Simulation summary

Compound, Symmetry, Case, Theory, Remark, Result, experiment
W2ZrHfP4, No. 25, -, PBEsol, doubtful, density of states within about 0.2 eV of the Fermi level 0.159 states/eV per atom, -
Ga2In2P3Sb, No. 38, +1.5% shear strain between [001] and [010], PET-OMat-S (machine-learned potential), -, energy relative to the unstrained cell 0.697 meV/atom; shear stress 0.592 GPa, -
orthorhombic magnesium germanium nitride, No. 33, +1% uniaxial strain along [010], PET-OMat-S (machine-learned potential), -, "energy relative to the unstrained cell 0.747 meV/atom; uniaxial stress, positive in tension 1.939 GPa", -
SnTaSe4, No. 10, +3% uniaxial strain along [001], LDA, -, "density of states at the Fermi level 0.514 states/eV per atom; uniaxial stress, positive in tension 2.686 GPa", -
NaMgP, P63mc, +2.25% biaxial strain in the (0001) plane, PBEsol, -, volume 26 Å³ per atom, -
NiFe7, No. 12, +2% biaxial strain in the (001) plane, LDA, -, volume 11 Å³ per atom, -
Y2Mn2O7, Fd-3m, -, PBEsol, -, lattice constant a 9.855 Å; density 5.548 g/cm³; mean distance to the nearest neighbour 1.967 Å; shortest distance from Y to its first shell of neighbours 2.134 Å; longest distance from Y to its first shell of neighbours 2.134 Å, "a = 9.91 Å (298 K, diffraction)"
Fe5B2P, I4/mcm, -, rev-vdW-DF2, -, theoretical band gap 0.0 eV, -
ZnMgO2, No. 156, -, PBE+D3(BJ), -, theoretical smallest direct gap 1.531 eV, "ZnMgO2 (alloy, P63mc): band gap = 4.5 eV (film)"
V2HfH4, No. 88, +2% biaxial strain in the (100) plane, PBE, -, theoretical band gap 0.0 eV, -
ZnCuO2, No. 156, -, MACE-MPA-0 (machine-learned potential), -, bulk modulus 126 GPa, -
MoW2HfN4, No. 187, +1% uniaxial strain along [0001], PBEsol, -, "density of states within about 0.2 eV of the Fermi level 0.378 states/eV per atom; energy relative to the unstrained cell 1.757 meV/atom; uniaxial stress, positive in tension 5.917 GPa", -
Te2MoO9, P4/mmm, -, PET-OMat-S (machine-learned potential), -, bulk modulus 158 GPa, -
anti-Ruddlesden–Popper Ba4As2O, -, "+2.4% biaxial strain in the (100) plane, other dimensions held", HSE06@PBE, -, theoretical band gap 1.3 eV, -
HfCd2SiN4, No. 7, -, SevenNet-0 (machine-learned potential), without LO-TO splitting, highest zone-center phonon frequency 802 cm⁻¹, -
NbInBa4O8, No. 12, +2% biaxial strain in the (100) plane, r2SCAN, doubtful, hole mass (harmonic mean over directions) 1.772 m_e, -